Calculated properties

the reaction C2H5* → C2H4* + H* on Si-terminated PtSi(011) (axes b < a < c) | rev-vdW-DF2 (remark: this method missed its lab check) | activation energy from the adsorbed reactant 1.56 eV
MgO (Fm-3m), interstitial H, charge -1, atom: Mg with 6 O at 1.97 to 2.13 Å, 3.5 Å from the defect | PBEsol ΔSCF on r²SCAN geometries (remark: such values missed their lab check, which had only other elements; the frozen core may make Mg's shifts 10 to 20% too large) | Mg 2p XPS chemical shift relative to the defect-free host -0.58 eV
gaseous WCl5(AsH3), name: (arsine)pentachlorotungsten | binary-encounter-Bethe (BEB) theory on Hartree-Fock orbitals with an ωB97M-V threshold (remark: not checked against measurements; its ionization threshold is unsure; Hartree-Fock's electronic state may differ from DFT's) | electron-impact total ionization cross section (TICS) at 10 eV 0.120 Å² | electron-impact total ionization cross section (TICS) at 12 eV 0.383 Å² | electron-impact total ionization cross section (TICS) at 15 eV 2.64 Å² | electron-impact total ionization cross section (TICS) at 20 eV 8.51 Å² | electron-impact total ionization cross section (TICS) at 30 eV 16.4 Å² | electron-impact total ionization cross section (TICS) at 50 eV 22.6 Å²
SiH2CH2CHCH2* dissociation into CH2CHCH2* and SiH2* on the Co/Si-terminated CoSi(100) surface | RPBE//rev-vdW-DF2 | activation energy from the adsorbed reactant 1.08 eV
clean RuAl(110) surface, O atom (bonded to 2 H, and to Ru of the surface) of intact adsorbed H2O, adsorbed at an areal density of 1.00/nm² | PBEsol ΔSCF on r²SCAN+rVV10 geometries (remark: not checked against measurements) | work-function-corrected O 1s binding energy shift vs. O with 2 bonded H neighbours in H2O vapour (Φ of the adsorbate-free surface added) -1.64 eV
alpha-quartz SiO2 (#154), nitrogen interstitial defect, charge 0, spin 1/2, about C1 symmetry, nucleus: Si with 3 O at 1.60 Å and 1 N at 1.74 Å, 2.56 Å from the atom with the most spin | DD-PBE0 on HSE06 geometries (remark: the isotropic part lacks core polarization) | ²⁹Si Fermi contact term 22.4 MHz | anisotropic part b of the silicon-29 hyperfine interaction (where A∥ = a + 2b) 0.73 MHz
gas-phase dissociative electron attachment e⁻ + RhCp(C4H6) → RhCp⁻ + 1,3-C4H6, ligand: butadiene | PBE0-D3(BJ)//ωB97X-D3(BJ) (remark: not checked against measurements) | 0 K thermochemical threshold energy 2.65 eV
CaRh6As4 (#187) | r2SCAN | a-axis length 7.227 angstrom | cell length c 3.774 angstrom; vs measured: a = 7.201, c = 3.755 Å (diffraction)
180° domain wall parallel to (10-10) in Al0.333Ga0.667N (wurtzite, P6_3mc), IDB* zigzag inversion boundary, a single random decoration of 216 lattice sites | r²SCAN+rVV10 (remark: not checked against measurements) | domain wall energy density 325 mJ/m² | average domain wall migration barrier per unit area for a one-step advance of a flat wall 561 mJ/m²
pair of neutral P and Sb atoms in vacuum, lowest state found, head-on (180° c.m. scattering), c.m. energies | scalar-relativistic Hartree-Fock (remark: not checked against measurements) | r_min(E = 1000 eV) 0.567 angstrom
wurtzite GaN containing 16.7 at.% lutetium relative to total cations, zero stress, one Ga40Lu8N48 special quasirandom structure (SQS), single-domain | LDA (remark: not checked against measurements) | elastic stiffness C11 305 GPa | elastic stiffness C12 139 GPa | elastic stiffness C13 119 GPa | elastic stiffness C33 298 GPa | elastic stiffness C44 80 GPa
amorphous Si3N4 with 4.3 NH2 and 4.3 NH per nm², Si2H6 adsorbed, 1.16 nm² cell | ωB97M-V//r²SCAN+rVV10 (remark: not checked against measurements; one patch of a glass that a learned potential made; the slab has a lower form) | molecular adsorption energy (negative if bound) -0.58 eV
CO-covered Si-terminated MnP-type RhSi(011) (cell setting b < a < c), surface cell area 1.58 nm² | r²SCAN+rVV10//rev-vdW-DF2 (remark: not checked against measurements; at best metastable in rev-vdW-DF2) | ΔE_ads per adsorbate (mean, 12.6 nm^-2, negative = exothermic) -0.79 eV
an isolated pair of neutral Ni and La atoms, lowest electronic state found, head-on collision, by centre-of-mass energy | scalar-relativistic PBE0 (remark: not checked against measurements) | r_min(E = 1 eV) 1.698 angstrom | r_min(E = 3 eV) 1.625 angstrom | r_min(E = 10 eV) 1.481 angstrom | r_min(E = 30 eV) 1.296 angstrom | r_min(E = 100 eV) 1.065 angstrom | r_min(E = 300 eV) 0.858 angstrom
bare Cu(111), reaction HfCp(NMe2)3 → Hf(C5H5)(NMe2)2* + NMe2* (HfCp(NMe2)3 = (cyclopentadienyl)tris(dimethylamido)hafnium) at a full inhibitor layer of butyl(dimethylamino)dimethylsilane (bound by SiMe2(nBu)(NMe2) → SiC8H20N* + ½ H2; 1.3 per nm²), 1.48 nm² cell | r²SCAN+rVV10 (remark: the inhibitors move aside, over an unknown barrier) | reacting Hf-N distance at the transition state 3.01 angstrom | reacting Hf-Cu distance at the transition state 3.12 angstrom | reacting N-Cu distance at the transition state 2.36 angstrom
reaction Mo(CO)* → Mo* + CO* on Si-terminated hexagonal MoSi2(10-11) | rev-vdW-DF2 (remark: this method missed its lab check; an earlier saddle may be higher) | activation energy from the adsorbed reactant 1.29 eV